First-principles data

Formula & Space group & System & experiment & Method & Remark & Result \\
\hline
S$_3$SeTe$_4$Ti$_4$ & Cm, No. 8 & lattice fixed to that of Hf$_4$SeS$_3$Te$_4$ & - & rev-vdW-DF2 & - & density of electronic states g(E) within roughly 0.4 eV on either side of the Fermi level 0.473 states/eV per atom \\
palladium(II) sulfide (PdS) & P6$_3$/mmc, No. 194 & ε$_{biax}$ = +2% in the (0001) plane, all other strains zero & unstrained PdS (tetragonal PdS, P42/m): highest zone-centre phonon = 400.1 cm⁻¹ (ceramic, 10 K, Raman scattering) & MACE-MPA-0 (machine-learned potential) & without LO-TO splitting & top zone-centre optical mode 187 cm^-1 \\
Li$_4$Sc$_3$Te$_8$Y & C2/m, No. 12 & - & - & DFT-PBEsol & - & average electron effective mass 0.34 m_0 \\
NbSTi & P4/nmm, No. 129 & - & - & r2SCAN+D3(BJ) & - & ΔH$_f$ -1.1 eV/atom \\
Br$_2$Cl$_2$Cs$_2$F$_2$Pb & Fmmm, No. 69 & - & - & DFT-r2SCAN & - & ΔH$_f$ -1.9 eV/atom \\
Rh3Ag2In & P4/mmm & - & - & DFT-PBEsol & - & bulk modulus B$_0$ 177 GPa \\
BaCaHP & P6$_3$mc, No. 186 & - & - & DFT-r2SCAN & doubtful & average electron effective mass 1.20 m_0 \\
Sc2FeAl4Ge2 & I4/mmm & - & - & HISS & - & calculated band-gap energy 0.0 eV \\
Nb2Mn3Co & R-3m & - & - & DFT-r2SCAN & - & reflectivity at 589 nm 61.96 %; 589 nm refractive index 3.595; 589 nm extinction coefficient 4.085; 193 nm refractive index 1.132; 193 nm extinction coefficient 2.749 \\
CdMg$_2$S$_4$Zn & P3m1, No. 156 & - & - & TASK & - & average electron effective mass 0.32 m_0 \\
Pd$_2$S$_2$SeTe & P1, No. 1 & (001) plane strained biaxially by +0.5% & - & DFT-r2SCAN & - & lattice parameter a 8.230 Å; lattice constant b 8.233 Å; c-axis length 9.990 Å; theoretical density 5.803 g/cm3; avg. NN distance r$_{NN}$ 2.338 Å; minimum first-shell coordination distance d$_{min}$ of Te 2.432 Å \\
dihafnium silicide (Hf$_2$Si) & Pnma, No. 62 & - & - & DFT-r2SCAN & - & density of electronic states g(E) within roughly 0.4 eV on either side of the Fermi level 0.747 states/eV per atom; VRH shear modulus G 59.55 GPa; isotropic Young's modulus in the Voigt–Reuss–Hill (VRH) scheme 156.3 GPa; total energy with respect to the I4/mcm structure 166.2 meV per atom; polycrystalline Poisson's ratio ν (Hill average) 0.312; aggregate compressional wave velocity V$_P$ 4.404 km/s \\
BCo$_6$Ga$_2$ & P-62m, No. 189 & non-spin-polarized & - & MS-B86bl & doubtful: it includes the strain energy of another functional's geometry & relative energy (reference: run with ferromagnetic initial moments) 170.3 meV per Co atom \\
Co$_2$PtSi$_4$Ti & Pm, No. 6 & - & - & LAK & - & density of electronic states g(E) within roughly 0.2 eV on either side of the Fermi level 0.482 states/eV per atom \\
CdAl2O4 & P-42m & - & - & optB88-vdW & doubtful & harmonic average of the effective mass of holes over crystal directions 4.787 m_0 \\
Ca$_2$O$_9$Sc$_4$Sr & R32, No. 155 & - & - & DFT-r2SCAN & - & theoretical density 3.848 g/cm3; avg. NN distance r$_{NN}$ 2.123 Å; lattice parameter a 5.592 Å; c-axis length 23.50 Å; ⟨d⟩ from the Sc site to its 6 NNs 2.137 Å \\